Calculated properties

formula, space group, case, theory, remark, calculated Eg [eV], expt.
ordered MgCuAs₀.₇₅P₀.₂₅, No. 107, -, HISS, doubtful, 0.47, -
KSePS, Cc, on the lattice of KSeAsS, GW (G0W0@r2SCAN), -, 3.06, -
InGaPAs, P3m1, -, PBEsol, doubtful: the gap is so narrow that the bands may be crossed or inverted, 0.02, -
MgTaIr2, Fm-3m, -, HSE06, -, 0.00, -
BiSb₃Te₆, No. 160, -, r2SCAN+rVV10, -, 0.36, "BiSb3Te6 (alloy, R-3m): band gap = 0.17 eV (FTIR absorption edge)"
Pb4SSe3, P4/mmm, -, PBEsol, doubtful: the gap is so narrow that the bands may be crossed or inverted, 0.12, -
VMoF₆, No. 148, -, HISS, -, 3.78, -
NiO (nickelous oxide), No. 131, -, PBEsol+DMFT, -, 1.19, NiO (Fm-3m): band gap = 3.6 eV (direct)
Ba₄Zr₃O₁₀, No. 139, -, HSE06, -, 4.71, -
VIr₃, No. 221, +3% [001] uniaxial strain, HSE06, -, 0.00, -
TiGe₃O₈, No. 10, -, r2SCAN+rVV10, -, 1.87, -
AgIn₃Ga₂S₄Se₄, No. 81, -, DD-PBE0, -, 1.36, -